Calculations on WGaI6 (F-43m) with PBEsol+SOC yield an average volume per atom of 39.2 Å3/atom.
With HSE, we obtain for AuScO2 (R-3m) an average volume per atom of 13.8 Å3/atom.
With rev-vdW-DF2, we obtain for Pt2S3 (R-3m) (at 3 GPa) an average volume per atom of 17.0 Å3/atom.
Calculations on C3H20N4S10 (Fmm2) with MACE-MPA-0+D3(BJ) (machine-learned potential) yield an average volume per atom of 13.5 Å3/atom.
Calculations on CH4N2Se (P21212) with rVV10 yield an average volume per atom of 11.8 Å3/atom.
Calculations on ordered GaSb2P2.5As0.5 (P3m1) with GGA-PBEsol yield an average volume per atom of 26.7 Å3/atom.
Calculations on BiTe (Fm-3m) (+0.75% biaxial strain in the (001) plane) with OFR2 yield an average volume per atom of 33.1 Å3/atom. When unstrained BiTe (Fm-3m) is measured, the volume is 33.85 Å³/atom (diffraction).
With GGA-PBEsol, we obtain for CdSc2CSn (P4/mmm) an average volume per atom of 18.2 Å3/atom.
Calculations on Ru3CoNiAl5 (P4mm) (P = 8 GPa) with HSE yield an average volume per atom of 12.1 Å3/atom.
Calculations on TiAuZn2 (P4/mmm) with LDA yield an average volume per atom of 14.8 Å3/atom.
With PET-MAD-S 1.6 (machine-learned potential), we obtain for cubic K2SnCl6 (Fm-3m) (-2.25% uniaxial strain along [110]) an average volume per atom of 27.5 Å3/atom. When unstrained K2SnCl6 (Fm-3m) is measured, the volume is 27.64 Å³/atom (diffraction).
Calculations on SrAu2Se2 (C2/c) with PET-OMat-S (machine-learned potential) (remark: doubtful) yield an average volume per atom of 26.8 Å3/atom.
With GGA-PBEsol, we obtain for ordered FeCo2Al0.5In0.5 (P4/nmm) an average volume per atom of 11.9 Å3/atom.
Calculations on SiH8 (I-4m2) (P = 2 GPa) with LDA yield an average volume per atom of 7.1 Å3/atom.
Calculations on Si4CSn3 (Pmm2) (+2% biaxial strain in the (001) plane) with GFN1-xTB (tight binding) yield an average volume per atom of 21.7 Å3/atom.
Calculations on BaIr2Tl5 (Immm) (at 3 GPa) with PET-MAD-S 1.6 (machine-learned potential) yield an average volume per atom of 24.8 Å3/atom.